Within r²SCAN, CdHg3Te4 in Amm2 is found to have an atomic volume of 37 A^3/atom. Within B3LYP+SOC, Pb7S5Se2 in R-3m is found to have an atomic volume of 29 A^3/atom. Within SCAN, TlPd5As in P4/mmm is found to have an atomic volume of 16 A^3/atom. trigonal Al2 Ba1 O9 Sr2 Zr1 in P-3m1 ((0001) biaxial strain, ε = -1%) was studied in r2SCAN+SOC, where its atomic volume equals 12 A^3/atom. VCuN in P4/nmm (at 12 GPa) was studied in CHGNet 0.3.0 (machine-learned potential), where its atomic volume equals 10 A^3/atom. Within r²SCAN, Cd6S5Se in C222 is found to have an atomic volume of 26 A^3/atom. Within HSE, trigonal S2 Se1 Te1 Zn4 in P3m1 is found to have an atomic volume of 23 A^3/atom. Within vdW-DF2, rhombohedral Cl3 Ge1 H4 N1 in R3 (at 0.5 GPa) is found to have an atomic volume of 18 A^3/atom. cubic Cu6 In2 N1 in Fm-3m was studied in r²SCAN, where its atomic volume equals 13 A^3/atom. Within HISS, monoclinic Al1 As1 B5 P5 in Pm ([010] axis strained uniaxially by +2%) is found to have an atomic volume of 13 A^3/atom. Nb3GaC2 in P63/mmc was studied in r²SCAN, where its atomic volume equals 13 A^3/atom. Experiment gives unstrained HfO2 (P21/c) a volume of 11.53 Å³/atom (diffraction). Within r²SCAN, anatase hafnium oxide ([001] axis strained uniaxially by -1%) is found to have an atomic volume of 14 A^3/atom.